Gd2Ni17 (P63/mmc): theory against experiment

Net moment: calculated: r2SCAN 0.269 μB/atom | measured: 0.493 μB (saturation moment per atom, possible nickel contamination, not corrected)
Volume: calculated: r2SCAN 12.31 Å³/atom | measured: 13.02 Å³/atom (diffraction)
Density: calculated: r2SCAN 9.32 g/cm³ | measured: 8.796 g/cm³ (from lattice constants)